Simulation summary

Al2Ga2NP3 (space group P3m1) | B3PW91 | theoretical E_gap 1.32 eV
WUN4 (space group P4/mmm), (001) biaxial strain, ε = +1.5% | hybrid DFT (HSE06) | theoretical E_gap 0.00 eV
Hg3ZnSe3Te (space group Pmm2) | mTASK | theoretical E_gap 0.22 eV
GaIn3Ba2O8 (space group P3) | HISS | theoretical E_gap 3.93 eV
beta-GaSe, -1% axial strain in the [0001] direction | HSE06+D3 | theoretical E_gap 1.87 eV [expt.: unstrained GaSe (P63/mmc): band gap 2.0 eV]
Cu2SnBaP2 (space group P-3m1) | OFR2 | theoretical E_gap 0.00 eV
Mg3Cd3S2Se4 (space group P3m1) | hybrid DFT (HSE06) | theoretical E_gap 2.26 eV
AuCl3 (space group P21/c), (001) biaxial strain, ε = +0.5% | HSE06+D3 | theoretical E_gap 2.60 eV
V2Cr4C3N3 (space group P3m1) | DFT-PBEsol | theoretical E_gap 0.00 eV
TiZr2Hf2O10 (space group R3m) | BEEF-vdW | theoretical E_gap 2.03 eV
monoclinic CoGe | DFT-PBEsol | theoretical E_gap 0.00 eV [expt.: CoGe (P213): band gap 0 eV (metallic, no gap)]
CdAg2GeS2Se2 (space group Fmm2) | r2SCAN+D3(BJ) | theoretical E_gap 0.54 eV
BiSbS4 (space group P1), P1-type order, 50% pairs of dissimilar atoms | GW (G₀W₀@PBE) | theoretical E_gap 1.40 eV
Cd2MgSe3 (space group Immm), on the lattice of Ca2MgSe3 | M08-SO | theoretical E_gap 2.77 eV
ZnAg2SiSSe3 (space group Cm) | evGW0@r2SCAN | theoretical E_gap 1.92 eV
BiSn2Ag12P (space group I4/mmm) | DFT-PBEsol | theoretical E_gap 0.00 eV